Task: estimate the DFT (r2SCAN) result for Li$_{9}$Ca$_{2}$AlNF$_{13}$ (space group I4mm).
Answer: calculated bandgap energy 3.37 eV

Task: estimate the r²SCAN+U result for AuHfTiO$_{5}$ (space group Cmmm).
Answer: volumetric mass density 8.13 g/cm3

Q: What does PBEsol+DMFT at 600 K with a fixed double counting, paramagnetic give for Ti3NbMn6Al2 (space group P3m1) (double counting: fixed, bands: pbesol, kelvin: 600)?
A: The energy gap from paramagnetic DMFT is 0.0 eV, the DMFT mass enhancement is 2.04, the DMFT Sommerfeld coefficient per mole of formula units is 60.9 mJ/(mol K²), the maximum persistent local magnetic moment along one axis in the paramagnetic state (DMFT) is 1.04 Bohr magnetons and the max. local √⟨m_z²⟩ (DMFT) is 2.33 Bohr magnetons.

Task: estimate the DFT-PBEsol result for the (011) facet of MoMn$_{2}$C (space group Cmcm) (spin-paired calculation).
Answer: WF 5.00 eV

Task: estimate the r²SCAN+DMFT at 600 K with a fixed double counting, paramagnetic result for MgHfFe$_{2}$Si$_{2}$H$_{2}$ (space group P4mm) (double counting: fixed, bands: r2scan, kelvin: 600).
Answer: energy gap from paramagnetic DMFT 0.0 eV, maximum persistent local magnetic moment along one axis in the paramagnetic state (DMFT) 0.62 Bohr magnetons and max. local √⟨m_z²⟩ (DMFT) 1.73 Bohr magnetons

Task: estimate the DFT (r2SCAN) result for Ca$_{3}$AsP (space group Pnma).
Answer: volumetric mass density 2.87 g/cm3, decomposition energy (negative if stable) 14 meV atom⁻¹ and cohesive energy of the solid 3.84 eV/atom

Q: What does derived from spin-polarised G0W0 from HSE06 give for Ag$_{2}$CrCO$_{2}$F$_{6}$ (space group P$\bar{1}$) (start: HSE06)?
A: The ΔE$_{g}$ (G₀W₀ − HSE06) is 1.51 eV.

Q: What does DFT (r2SCAN) give for D024 HfPt$_{3}$ (space group P6$_{3}$/mmc)?
A: The B$_{0}$ is 251 GPa.

Task: estimate the DFT (r2SCAN) result for HfAgSn2 (space group Pmma).
Answer: volume 21.4 Å^3/atom

Task: estimate the DFT (r2SCAN) result for HfFeZn2 (space group P3m1).
Answer: volume 15.1 Å^3/atom

Q: What does hybrid DFT (HSE06) give for NaMn3AlO8 (space group R-3m)?
A: The enthalpy of formation is -1.91 eV/atom.

Task: estimate the DFT (r2SCAN) result for Be$_{3}$In$_{2}$O$_{4}$ (space group P4$_{2}$/nnm).
Answer: enthalpy of formation -2.04 eV/atom

Q: What does r²SCAN+rVV10 give for TiSeF8 (space group P21/c) (no spin)?
A: The volume is 14.3 Å^3/atom.

Task: estimate the DFT (r2SCAN) result for BaZnTi2N4 (space group Pc).
Answer: enthalpy of formation -1.29 eV/atom

Q: What does r²SCAN+rVV10 give for Pd2AuGaO5 (space group C2/m)?
A: The enthalpy of formation is -0.90 eV/atom.

Q: What does DFT (r2SCAN) give for zinc titanium nitride (space group P$\bar{4}$m2)?
A: The B$_{0}$ is 176 GPa.

Q: What does DFT (r2SCAN) give for Tb4CoCd (space group F-43m) (remark: 4f moments left out)?
A: The net spin moment is 0.00 μB/atom.

Task: estimate the r²SCAN+U result for Ni$_{2}$SiO$_{5}$ (space group P$\bar{1}$).
Answer: volume 11.1 Å^3/atom

Q: What does DFT (r2SCAN) give for Gd$_{2}$MgO$_{4}$ (space group Fd$\bar{3}$m)?
A: The largest atomic magnetic moment is 6.85 Bohr magnetons, the magnetization is 0.00 T and the min(E$_{non}$-FM) − E$_{FM}$ is -3 meV per magnetic atom.

Q: What does r²SCAN+U+rVV10 give for CuVO$_{3}$ (space group R3c)?
A: The enthalpy of formation is -1.74 eV/atom.

In the lab, VO2 (P21/c) shows a volume of 9.84 Å³/atom (diffraction).
Q: What does DFT (r2SCAN) give for vanadium dioxide (space group Pbcn)?
A: The volume is 9.7 Å^3/atom.

Task: estimate the r²SCAN+rVV10 result for Sn$_{3}$SbAs (space group R$\bar{3}$m).
Answer: volume 26.6 Å^3/atom

Task: estimate the DFT (r2SCAN) result for AlGe3N5 (space group P21).
Answer: volume 12.2 Å^3/atom

Q: What does the learned potential PET-MAD, at its own relaxed structure and not DFT's give for Zn$_{7}$W$_{3}$O$_{13}$ (space group P1)?
A: The V$_{0}$ (MLIP-relaxed structure) is 12.57 Å^3/atom, the E$_{f}$ (MLIP energies, MLIP-relaxed geometries) is -1.706 eV/atom and the machine-learned force field energy above the hull of competing phases at MLFF-optimised geometries is 139 meV atom⁻¹.